alpha-quartz GeO<sub>2</sub> (P3<sub>2</sub>21, #154) by rigid-ion Morse (force field) (remark: without LO-TO splitting) -> highest phonon wavenumber at q = 0 (without LO–TO splitting) 1040 cm^-1 [measured: highest zone-centre phonon 960 cm⁻¹ (Raman)]
BaSrHf2O6 (P4/mmm), +2% biaxial strain in the (100) plane by DFT (PBEsol) (remark: doubtful) -> harmonic mean of the directional hole effective masses 1.229 mₑ, ΔE vs. the undeformed cell 12.70 meV atom⁻¹
Al<sub>3</sub>Ga<sub>5</sub>Te<sub>8</sub> (P3m1, #156) by PET-MAD-S 1.6+D3(BJ) (machine-learned potential) -> shear modulus (VRH average) 16.43 GPa, polycrystalline Young's modulus (Hill) 40.40 GPa, stiffness matrix element C11 75.37 GPa, stiffness matrix element C12 19.97 GPa, stiffness matrix element C13 8.14 GPa, stiffness matrix element C33 28.74 GPa
Sr3MgNb2O9 (P-3m1) by LDA (VWN) -> calculated minimum direct band gap 2.929 eV
monoclinic InGaO3 (C2/m) by DFT (PBEsol) -> unit cell dimension a 13.00 angstrom, b 3.233 angstrom, lattice constant c 6.016 angstrom, ρ 6.242 g/cm³, avg. NN distance r<sub>NN</sub> 1.902 angstrom, ∠(a, c) of the conventional cell 101.8 °
BiSbSe<sub>3</sub> (Pnma, #62) by HSE06@PBE -> calculated minimum direct band gap 1.356 eV
Al<sub>3</sub>Ni<sub>5</sub>Zn<sub>2</sub> (P4/mmm, #123) by rev-vdW-DF2 -> density of states within about 0.2 eV of the Fermi energy 0.502 states/eV per atom
Cd3PbSe4 (Pm-3m) by PET-OMat-S (machine-learned potential) -> lowest zone-center optical phonon frequency (negative if imaginary) 32.38 cm^-1
GaAlSe3 (C2/m), -1% biaxial strain in the (001) plane by PBE+D3(BJ) -> calculated minimum direct band gap 0.194 eV
Ge<sub>4</sub>SiSn<sub>5</sub> (Cm, #8), uniaxial strain ∥ [010]: +3% by PET-OMat-S (machine-learned potential) -> atomic volume 30 Å^3/atom
W3MoSi8 (P2/m), +0.8% uniaxial strain along [001] by PET-OMat-S (machine-learned potential) -> atomic volume 14 Å^3/atom
bcc Nb, external pressure of 4 GPa by DFT (PBE) -> density of states within about 0.2 eV of the Fermi energy 1.433 states/eV per atom, Fermi-surface average of v<sub>F</sub> 5.890 10⁵ m/s